Simulation summary

| crystal | symmetry | case | lab value | theory | volume per atom [Å^3/atom] |
|---|---|---|---|---|---|
| GeHfNZr | No. 187 | - | - | PBEsol | 15.2 |
| HfO3Sn | No. 160 | - | - | PET-OMAD-S (machine-learned potential) | 14.1 |
| Co4Pt | No. 87 | - | - | PBEsol | 11.5 |
| BaHfN2 | No. 129 | - | - | optPBE-vdW | 18.2 |
| Ge3Pb | No. 160 | - | - | HSE06 | 27.2 |
| AlCu | No. 191 | -1.2% axial strain in the [1-100] direction | unstrained AlCu (C2/m): volume = 14.03 Å³/atom (diffraction) | TM | 14.6 |
| CuGe2MnY | No. 119 | - | - | r²SCAN+rVV10 | 17.2 |
| Sn5Ge4Pb3 | Cm | - | - | HSE06 | 32.2 |
| Fe2LaP2 | No. 139 | at a pressure of 6 GPa | - | r2SCAN | 15.1 |
| AsGaInSb | No. 156 | (11-20) biaxial strain, ε = +1.5% | - | r2SCAN | 29.3 |
| AgTi3 | No. 194 | - | AgTi3 (P4/mmm): volume = 17.31 Å³/atom (diffraction) | HSE06 | 17.0 |
| MgPd3Ti2 | No. 123 | - | - | r²SCAN+D3(BJ) | 15.2 |
| AlGaRu2 | No. 225 | - | - | SCAN | 13.1 |
| CdZnSeTe | P3m1 | - | - | PET-OMat-S (machine-learned potential) | 29.8 |
| Cd2HgSSe3Zn | No. 25 | - | - | PET-MAD-S 1.6 (machine-learned potential) | 26.4 |
| N2ScTa | No. 194 | - | - | r²SCAN+SOC | 10.7 |